First-principles data

r2SCAN run on Co13 Ga9 (C2/m, No. 12) finished: magnetization = 0.66 T, spin polarisation P(EF) = -29 %
r2SCAN run on Co4 Fe1 Ge1 (C2/m, No. 12) finished: magnetization = 1.63 T, spin polarisation P(EF) = -60 %
r2SCAN run on Fe2 Gd2 I1 (P63/mmc, No. 194) finished: magnetization = 1.08 T, spin polarisation P(EF) = 49 %
r2SCAN run on Mg1 Sc5 (P4/mmm, No. 123) finished: magnetization = 0.13 T, spin polarisation P(EF) = 16 %
r2SCAN run on Fe2AlB2 (P4/mbm) finished: magnetization = 0.79 T, spin polarisation P(EF) = 85 %; vs lab value: Fe2AlB2 (Cmmm): net moment = 0.48 μB/atom (at 2 K, by magnetometry, on a single crystal)
r²SCAN+U run on Np1 O6 Sr1 V1 (P312, No. 149) finished: magnetization = 0.18 T
r2SCAN run on Fr2TlYbF6 (Fm-3m) finished: magnetization = 0.052 T
r²SCAN+U run on ZnMnAsO6 (P-31c) finished: magnetization = 0.26 T, spin polarisation P(EF) = 100 %
r2SCAN run on B4 O12 Pu1 Sc3 (C2, No. 5) finished: magnetization = 0.27 T
r2SCAN run on Mn1 N1 Ni2 Pd1 (P4/mmm, No. 123) finished: magnetization = 1.03 T, spin polarisation P(EF) = -38 %
r²SCAN+U+rVV10 run on CsSrMn2Cl8 (P-3) finished: magnetization = 0.30 T, spin polarisation P(EF) = 100 %
r²SCAN+rVV10 run on C14H20CoN8O8 (P-1, No. 2) finished: magnetization = 0.076 T
r2SCAN run on Ga1 Ir2 Y5 (I4/mcm, No. 140) finished: magnetization = 0.028 T, spin polarisation P(EF) = 11 %
r²SCAN+U run on Cr2 O12 P3 Te1 (Cc, No. 9) finished: magnetization = 0.051 T
r2SCAN run on Mn1 Rh1 Ru1 Zr1 (F-43m, No. 216) finished: magnetization = 0.82 T, spin polarisation P(EF) = 70 %
r2SCAN run on Ga1 Ni3 (I4/mmm, No. 139) finished: magnetization = 0.20 T, spin polarisation P(EF) = -72 %; vs lab value: Ga1 Ni3 (Pm-3m): saturation moment per atom = 0.029 μB (doped with 0.1 at.% Fe; printed per Fe atom, magnetization)
r2SCAN run on Cr1 Na2 Pu1 Se4 (P2/m, No. 10) finished: magnetization = 0.49 T, spin polarisation P(EF) = 100 %
r²SCAN+U run on CoFe2(AsO4)2(OH)2·4H2O (P21/c, No. 14) finished: magnetization = 0.13 T
r2SCAN run on H3 Li1 Mn1 (Pmmn, No. 59) finished: magnetization = 0.98 T, spin polarisation P(EF) = -76 %
r2SCAN run on La1 Pd1 Y2 (Cmcm, No. 63) finished: magnetization = 0.12 T, spin polarisation P(EF) = 31 %
r2SCAN run on Co3 Ni4 Pd1 (C2/m, No. 12) finished: magnetization = 1.16 T, spin polarisation P(EF) = -69 %
r2SCAN run on Li2 Na3 O6 Ru1 (C2/m, No. 12) finished: magnetization = 0.095 T, spin polarisation P(EF) = 100 %
r²SCAN+U+rVV10 run on Cr1 I4 Rb2 (I4/mmm, No. 139) finished: magnetization = 0.16 T, spin polarisation P(EF) = 100 %
r2SCAN run on Au1 Ge2 Y2 (C2/m, No. 12) finished: magnetization = 0.040 T, spin polarisation P(EF) = -34 %